DFT results

Within HSE06@PBE, a 2D form of Hf1 S8 Sn2 Zr1 (Pm) (number of layers: 2) is found to have a calculated energy band gap of 2.19 eV. B1 Ga1 Si1 Ti6 (P-6) was studied in DFT (PBEsol), where its calculated energy band gap equals 0.00 eV. Within AM05, a beta-BaZn2P2(100) slab (5.9 Å thick film) (remark: doubtful: the gap is so narrow that the bands may be crossed or inverted) is found to have a calculated energy band gap of 0.10 eV. Within PBE0, Al1 Ga2 N3 (I-4m2) is found to have a calculated energy band gap of 4.49 eV. Measurements on Al1 Ga2 N3 (alloy, P63mc) find a band gap of 4.09 eV (film, photoluminescence peak). Within hybrid DFT (HSE06), Al1 Ga1 In1 O6 Sc1 (Cm) is found to have a calculated energy band gap of 4.50 eV. Within DFT (PBEsol), Co2 Mo1 Si3 Ti2 (Cmcm) is found to have a calculated energy band gap of 0.00 eV. Within r2SCAN0, Ba2ZrTiO6 (P4/mmm) is found to have a calculated energy band gap of 4.88 eV. In the lab, Ba2ZrTiO6 (alloy, Pm-3m) shows a band gap of 3.3 eV (diffuse reflectance). a S4 Te1 Zn5(100) slab (I-4m2) (7.8 Å thick film) was studied in DFT (r2SCAN), where its calculated energy band gap equals 1.88 eV. Within DFT (PBEsol), an Ag1 In1 Te2(11-20) slab (R3m) (7.0 Å thick film) is found to have a calculated energy band gap of 0.50 eV. In experiments on bulk Ag1 In1 Te2 (chalcopyrite, I-42d), the band gap is 0.95 eV. HfZrTi2O8 (Pmmm) was studied in rSCAN, where its calculated energy band gap equals 2.18 eV. A sheet of Cr2Br3Cl3 was studied in HSEsol, where its calculated energy band gap equals 3.49 eV. Within HSE06@PBE, ZrSe2 (Pca21) is found to have a calculated energy band gap of 1.36 eV. In experiments on ZrSe2 (P-3m1), the band gap is 1.2 eV. Within DFT (LDA), Ba3 Nb2 O12 Zr2 (R-3m) is found to have a calculated energy band gap of 2.01 eV. Al3 B1 P4 (Cm) was studied in DFT (PBE), where its calculated energy band gap equals 0.83 eV. Within DFT (LDA), an Ag1 Al3(11-20) slab (P-6m2) (10.1 Å thick film) is found to have a calculated energy band gap of 0.00 eV. InAl2GaO6 (R3) was studied in hybrid DFT (HSE06), where its calculated energy band gap equals 4.97 eV. Within DFT (PBE), a Ge1 Nb1 Ni2(100) slab (Pmmn) (4.0 Å thick film) is found to have a calculated energy band gap of 0.00 eV. Mg1 S2 Se1 Zn2 (P3m1) was studied in PBE0@PBE, where its calculated energy band gap equals 3.64 eV. Within DFT (LDA), a 2D form of paraguanajuatite (Bi2Se3) (number of layers: 3) is found to have a calculated energy band gap of 0.38 eV. In the lab, Bi2Se3 (tetradymite-type, 2 quintuple layers, R-3m) shows an optical gap of 0.8 eV (few layers, film, 2 layers, optical absorption). Cd2As3I (C2/c) was studied in HSE06@PBE, where its calculated energy band gap equals 1.37 eV. a fluorite-type SrF2(111) slab (16.6 Å thick film) was studied in HSE06@PBE, where its calculated energy band gap equals 8.46 eV. a Ge2 S1 Te1(010) slab (Cm) (6.0 Å thick film) was studied in HSE06@PBE, where its calculated energy band gap equals 1.01 eV. Within HSE06@PBE, double perovskite LiLa2TaO6 is found to have a calculated energy band gap of 6.04 eV. Within HSE06@PBE, As1 Ga4 P2 Sb1 (Cm) is found to have a calculated energy band gap of 0.97 eV. Within DFT (PBEsol), a CuPt-ordered GaAlAs2(11-20) slab (6.0 Å thick film) is found to have a calculated energy band gap of 0.21 eV. A (010)-oriented slab of Co1 Fe3 (t_film ≈ 8 Å, surface ∥ parent {110}_cubic, outermost Co → Pd) was studied in rVV10, where its calculated energy band gap equals 0.00 eV. A (100) film of HfO2 (about 8 Å thick, with S for the outermost O) was studied in optB88-vdW, where its calculated energy band gap equals 1.61 eV. Ag1 Bi2 Br1 S3 (P2_1/m) was studied in rSCAN, where its calculated energy band gap equals 0.92 eV. C1 Hf4 N3 (C2/m) was studied in DFT (PBEsol), where its calculated energy band gap equals 0.00 eV. Within optB88-vdW, the (10-10) surface of wurtzite SiGe (P63mc) (16.9 Å film, hydrogen-capped) is found to have a calculated energy band gap of 0.81 eV. Measurements on Si0.5Ge0.5 (alloy, amorphous) find an optical gap of 1.43 eV (film, hydrogenated a-Si,Ge:H, about 50 at.% Ge, magnetron sputtered, Tauc plot). GeSi3 (Cm) was studied in DFT (PBEsol) (remark: doubtful: the gap is so narrow that the bands may be crossed or inverted), where its calculated energy band gap equals 0.02 eV. Within PBE+D3(BJ), Nb1 S2 Se2 Sn1 (Pm) is found to have a calculated energy band gap of 0.00 eV.